PBEsol predicts that marcasite-type FeSe2 in Pnnm, no. 58 has a shear modulus of 103 GPa and a Young's modulus of 249 GPa.
r2SCAN gives FeSi in Pm-3m a shear modulus of 138 GPa and a Young's modulus of 355 GPa. Experiment gives FeSi (P213) a shear modulus of 116.5 GPa (ultrasonic interferometry with synchrotron X-rays) and a Young's modulus of 310 GPa.
r2SCAN predicts that tetragonal Sn2RhRu3Fe2 in P-4m2, no. 115 has a shear modulus of 100 GPa and a Young's modulus of 260 GPa.
r2SCAN+rVV10 predicts that monoclinic FeTlTe2 in C2/m, no. 12 has a shear modulus of 8 GPa and a Young's modulus of 22 GPa.